HfSi in Cmmm by TPSS → atomic volume 17 Å3/atom [experimental value: HfSi (Pnma): volume 16.97 Å³/atom (diffraction)]
BiSbSeTe2, freestanding sheet by r²SCAN (remark: doubtful) → E_vac − E_CBM 4.8 eV